crystal & symmetry & case & functional & remark & result & experimental value \\
\hline
B$_4$SbAs$_2$P & P$\bar{4}$2m & - & GGA-PBE & - & lowest ω$_{opt}$(Γ) (< 0 if imaginary) 158.7 cm⁻¹ & - \\
HfTaN2 & P-6m2 & - & GGA-PBEsol & - & lowest ω$_{opt}$(Γ) (< 0 if imaginary) 117.6 cm⁻¹ & - \\
Sn2ZnO3 & P4/nmm & - & MACE-MPA-0+D3(BJ) (machine-learned potential) & - & lowest ω$_{opt}$(Γ) (< 0 if imaginary) -56.98 cm⁻¹ & - \\
Cu2AuBi & F-43m & - & PET-MAD-S 1.6 (machine-learned potential) & - & lowest ω$_{opt}$(Γ) (< 0 if imaginary) 47.01 cm⁻¹ & - \\
TiZr$_2$TaSe$_8$ & C2/m & - & GFN1-xTB (tight binding) & doubtful: it relaxed to a cell whose proportions differ from the given one's by over 8% & lowest ω$_{opt}$(Γ) (< 0 if imaginary) -69.87 cm⁻¹ & - \\
ordered AlP$_{0.5}$As$_{0.5}$ & R3m & -1.5% uniaxial strain along [11-20] & GGA-PBE & - & lowest ω$_{opt}$(Γ) (< 0 if imaginary) 88.82 cm⁻¹ & - \\
CdZnSSe & Pmc2$_1$ & +1.2% uniaxial strain along [010] & GGA-PBEsol & - & lowest ω$_{opt}$(Γ) (< 0 if imaginary) 35.64 cm⁻¹ & - \\
Zr$_2$Ta$_3$ & R$\bar{3}$m & - & PET-OMat-S (machine-learned potential) & - & lowest ω$_{opt}$(Γ) (< 0 if imaginary) 31.07 cm⁻¹ & - \\
In$_2$GaAlO$_6$ & Cm & - & SevenNet-0 (machine-learned potential) & - & lowest ω$_{opt}$(Γ) (< 0 if imaginary) 27.97 cm⁻¹ & - \\
LiPt$_2$InF$_8$ & I422 & - & MACE-MPA-0 (machine-learned potential) & - & lowest ω$_{opt}$(Γ) (< 0 if imaginary) -144.8 cm⁻¹ & - \\
Hf$_2$RuNiSi$_2$ & R$\bar{3}$m & - & PET-OMat-S (machine-learned potential) & - & lowest ω$_{opt}$(Γ) (< 0 if imaginary) 108.5 cm⁻¹ & - \\
HgAg$_3$ & Pm$\bar{3}$m & on the lattice of HgTi3 & DFT-LDA & - & lowest ω$_{opt}$(Γ) (< 0 if imaginary) 101.6 cm⁻¹ & - \\
cryolite-type Na$_3$LuF$_6$ & P2$_1$/c & - & PET-MAD-S 1.6 (machine-learned potential) & - & lowest ω$_{opt}$(Γ) (< 0 if imaginary) -55.55 cm⁻¹ & - \\
FeCoNi & Imm2 & - & EAM (force field) & - & lowest ω$_{opt}$(Γ) (< 0 if imaginary) 154.8 cm⁻¹ & - \\
Mo2SSe3 & - & sheet, +1.5% biaxial strain in its plane & GGA-PBEsol & - & lowest ω$_{opt}$(Γ) (< 0 if imaginary) 112.0 cm⁻¹ & - \\
ordered Ga$_{0.75}$Al$_{0.25}$As & I$\bar{4}$2m & - & PET-OMat-S (machine-learned potential) & - & lowest ω$_{opt}$(Γ) (< 0 if imaginary) 76.80 cm⁻¹ & - \\
YMn3Ta3Ge6 & P6mm & - & PET-OMat-S (machine-learned potential) & - & lowest ω$_{opt}$(Γ) (< 0 if imaginary) 77.18 cm⁻¹ & - \\
MgSnO3 & Pm-3m & - & GGA-PBEsol & - & lowest ω$_{opt}$(Γ) (< 0 if imaginary) -250.0 cm⁻¹; relative permittivity ε$_r$ (electronic contribution, averaged over directions) 4.232; long-wavelength refractive index n$_∞$ averaged over polarisation directions 2.057; birefringence (n$_e$ − n$_o$) 0.000 & - \\
monoclinic Ag$_2$CO$_3$ & - & - & GGA-PBEsol & - & lowest ω$_{opt}$(Γ) (< 0 if imaginary) 17.29 cm⁻¹ & - \\
LaLuO$_3$ & P3m1 & - & SevenNet-l3i5 (machine-learned potential) & - & lowest ω$_{opt}$(Γ) (< 0 if imaginary) 89.47 cm⁻¹ & - \\
Mg5STe4 & R3m & - & MACE-MPA-0 (machine-learned potential) & - & lowest ω$_{opt}$(Γ) (< 0 if imaginary) 25.68 cm⁻¹ & - \\
CoBrCl & - & 2D sheet & r²SCAN & - & lowest ω$_{opt}$(Γ) (< 0 if imaginary) 80.84 cm⁻¹ & - \\
PbBiSbTe4 & I-4m2 & - & MACE-MPA-0 (machine-learned potential) & - & lowest ω$_{opt}$(Γ) (< 0 if imaginary) -113.2 cm⁻¹ & - \\
ZrGeO$_4$ & Cmmm & at 4.5 GPa & GGA-PBEsol & - & lowest ω$_{opt}$(Γ) (< 0 if imaginary) 104.2 cm⁻¹; relative permittivity ε$_r$ (electronic contribution, averaged over directions) 4.880 & - \\
GaP & P6$_3$mc & on the lattice of GaAs & PET-OMat-S+D3(BJ) (machine-learned potential) & - & lowest ω$_{opt}$(Γ) (< 0 if imaginary) 81.10 cm⁻¹ & - \\
ZrHfGe2Si2 & C2 & - & MACE-MPA-0 (machine-learned potential) & - & lowest ω$_{opt}$(Γ) (< 0 if imaginary) 96.50 cm⁻¹ & - \\
AgCdSb & F$\bar{4}$3m & - & GGA-PBEsol & - & lowest ω$_{opt}$(Γ) (< 0 if imaginary) 92.15 cm⁻¹ & - \\
wurtzite BeSe & P6$_3$mc & -1.5% biaxial strain in the (0001) plane & GGA-PBEsol & - & lowest ω$_{opt}$(Γ) (< 0 if imaginary) 94.81 cm⁻¹; relative permittivity ε$_r$ (electronic contribution, averaged over directions) 6.169 & unstrained BeSe (F-43m): electronic permittivity 6.1 \\
Ti$_4$AlGeC$_2$ & P$\bar{6}$m2 & - & PET-OMat-S (machine-learned potential) & - & lowest ω$_{opt}$(Γ) (< 0 if imaginary) 99.54 cm⁻¹ & - \\
Rb$_2$Mg$_2$SbBi & P4mm & -2% uniaxial strain along [001] & PET-MAD-S 1.6 (machine-learned potential) & - & lowest ω$_{opt}$(Γ) (< 0 if imaginary) 60.47 cm⁻¹ & - \\
CoPt$_2$Fe & R$\bar{3}$m & - & PET-OMat-S (machine-learned potential) & - & lowest ω$_{opt}$(Γ) (< 0 if imaginary) 53.95 cm⁻¹ & - \\
Cd3Zn5S5Se3 & Cm & - & Stillinger-Weber (force field) & - & lowest ω$_{opt}$(Γ) (< 0 if imaginary) 58.24 cm⁻¹ & - \\